Simulation summary

r2SCAN predicts that the Fe-Rh-Pt compound Fe₄Rh₅Pt [P4/mmm, #123] has a density of electronic states at ε_F of 0.54 per eV per atom.

r2SCAN predicts that K₂BaS₁₂O₁₂ [P2/c, #13] has a volume per atom of 20 Å3/atom. In experiments on it, the volume is 19.73 Å³/atom (diffraction).